DFT results

1. SrAsH (No. 11): r2SCAN+D3(BJ)+SOC CBM effective mass 0.42 m0
2. Au8AgIn2 (Immm): WC density of electronic states g(E) within roughly 0.4 eV on either side of the Fermi level 0.323 states/eV per atom
3. ScSbTe (No. 139), bromine replacing tellurium, 1 out of 10: PET-MAD-S 1.6 (machine-learned potential) energy of substitution -0.73 eV
4. HfTaSi(100) slab (No. 129), 11.3 Å slab: LDA work function 3.97 eV
5. BaNCOI (No. 62), arsenic replacing carbon, 1 out of 8: PBEsol net magnetic moment of the simulation cell (spin only) 1 μB, maximum local spin moment 0.286 μB
6. Sn₃Ge₃Si₂ (No. 25), lead replacing tin (next to 4 Si), 1 out of 12: r2SCAN energy of substitution 0.57 eV
7. gamma-copper molybdate: PBEsol maximum local spin moment 0.546 μB
8. K2PbZrSe4 (P2/m), Cl substituting for Se (6-fold site), 1 in 16: r2SCAN net magnetic moment of the simulation cell (spin only) 1 μB, maximum local spin moment 0.275 μB
9. Ca2HgI4 (R-3m), sheet, 2 layers: rVV10 electron affinity (EA) 3.13 eV
10. Sr2Au3Ag (Cm): v2-sregTM calculated band gap 0.00 eV
11. MnP-type platinum monogermanide(110) slab (No. 62), 4.7 Å slab: WC density of electronic states g(E) within roughly 0.2 eV on either side of the Fermi level 0.412 states/eV per atom
12. AuCu₂Zn (No. 123), neutral copper vacancy defect, vs. pure elements, 32 atoms/cell: PET-OMAD-S (machine-learned potential) ΔEf 0.64 eV
13. TiNbCo₅Al (No. 123): r2SCAN density of electronic states g(E) within roughly 0.4 eV on either side of the Fermi level 0.440 states/eV per atom, spin polarization P close to the Fermi level -10.69 %, maximum local spin moment 1.276 μB
14. LaSnO (P4/nmm), C substituting for O, 1 in 8: PBEsol density of electronic states g(E) within roughly 0.4 eV on either side of the Fermi level 0.392 states/eV per atom
15. ZrSn₃S₇Se (No. 6): LDA arithmetic mean of the Voigt and Reuss shear moduli 23.30 GPa, Hill Young's modulus EH 58.41 GPa, Poisson's ratio (Voigt–Reuss–Hill average) 0.253
16. LaPd₆Bi (No. 123), silicon replacing bismuth, 1 out of 4: optPBE-vdW density of electronic states g(E) within roughly 0.4 eV on either side of the Fermi level 0.380 states/eV per atom
17. TiMoCu(100) slab (No. 129), 6.2 Å slab: LDA density of electronic states g(E) within roughly 0.2 eV on either side of the Fermi level 1.190 states/eV per atom
18. Ti2Ta2Ge3Si5 (C2): PBEsol density of electronic states g(E) within roughly 0.4 eV on either side of the Fermi level 0.316 states/eV per atom
19. Hf₂TiCu₃Ga₃ (No. 38): r2SCAN heat of formation -0.39 eV/atom
20. RuBiPb (No. 43): optB88-vdW (remark: doubtful: it includes the strain energy of another functional's geometry) energy of mixing ΔE_mix (reference states: RuBi₂ and RuPb₂, both in space group Pnnm) 42.92 meV atom⁻¹
21. RuS, neutral Ru vacancy in a sheet, 36-atom cell, Ru-rich: PBEsol ΔEf 0.94 eV
22. ZrPdIn₅ (No. 123), nickel replacing palladium, with 16.7% nickel: r2SCAN lattice parameter a 4.623 angstrom, unit-cell edge length c 7.210 angstrom, avg. dopant–NN distance (8 neighbors) 2.693 angstrom, relative change in mean atomic volume -0.653 %
23. Mg3Au4Zn (P4/mmm), (110) surface, 11.5 Å film: r2SCAN+SOC (remark: doubtful) density of electronic states g(E) within roughly 0.2 eV on either side of the Fermi level 0.334 states/eV per atom
24. Pt2Pd3Cu (P4/mmm), (101) surface, 10.7 Å film: HSE06 work function 4.92 eV
25. CoAl5 (P-3m1): PBEsol density of electronic states g(E) within roughly 0.2 eV on either side of the Fermi level 0.456 states/eV per atom, spin polarization P close to the Fermi level -16.40 %, maximum local spin moment 0.578 μB
26. Sr₅SSe₄ (No. 139), neutral selenium vacancy defect (site 1 of 2), 30-atom supercell: PBEsol (remark: doubtful) net magnetic moment of the simulation cell (spin only) 0.162 μB, maximum local spin moment 0.006 μB
27. LiNbTe₂ (No. 194), zirconium replacing niobium, 1 out of 8: HSE06 calculated largest energy gap near the Fermi level 0.630 eV, calculated occupied-unoccupied gap 0.000 eV
28. GdNiAl₄Ge₂ (No. 166): PBEsol lattice parameter a 4.066 angstrom, unit-cell edge length c 30.73 angstrom [lab value: a = 4.095, c = 30.973 Å (polycrystal, Guinier powder X-ray diffraction)]
29. SrLaSi₃ (No. 63): r2SCAN lattice parameter a 4.603 angstrom, b-axis lattice constant 25.60 angstrom, unit-cell edge length c 4.046 angstrom, calculated density 4.329 g/cm³, mean nearest-neighbour distance 2.713 angstrom, shortest interatomic distance 2.331 angstrom
30. Sc₂HfIn(110) slab (No. 123), 4.6 Å slab: HSE06 density of electronic states g(E) within roughly 0.2 eV on either side of the Fermi level 0.722 states/eV per atom
31. orthorhombic beryllium silicon nitride(100) slab (No. 33), 7.5 Å slab: HSE06 surface energy per unit area 2.55 J/m2
32. copper germanium telluride (No. 8), niobium replacing germanium, 1 out of 5: PBEsol energy of substitution 0.48 eV